DFT results

| Compound | Space group | Case | Functional | Atomic volume [Å3/atom] | expt. |
|---|---|---|---|---|---|
| LaCo2Ge2 | I4/mmm | - | PBEsol | 16.5 | - |
| plumbic oxide | P-1, no. 2 | - | r2SCAN | 15.4 | PbO2 (P42/mnm): volume 13.88 Å³/atom (diffraction) |
| Hf3V6C8 | P-31m | no spin | r2SCAN | 10.7 | - |
| Rb3GdMgHfO6 | P-6c2, no. 188 | - | r²SCANh | 15.5 | - |
| KLaAuAs | P4/mmm, no. 123 | - | r²SCAN+rVV10 | 30.9 | - |
| La12AgCu11O36 | P-1, no. 2 | - | HSE06 | 11.6 | - |
| Ti4In2N | I41/amd, no. 141 | - | r2SCAN | 15.9 | - |
| Mg3Ge3V2O12 | C2/m, no. 12 | - | r²SCAN+U | 10.4 | - |
| Ni24Ir5 | I-43m, no. 217 | - | r2SCAN | 11.3 | - |
| rubidium dititanate | P4/nmm, no. 129 | - | r2SCAN | 16.4 | - |
| 12R-Cs2NaCrF6 | - | - | r²SCAN+U | 17.0 | volume 16.88 Å³/atom (diffraction) |
| Cu2GaBTe4 | I-4 | - | r²SCAN+rVV10 | 24.1 | - |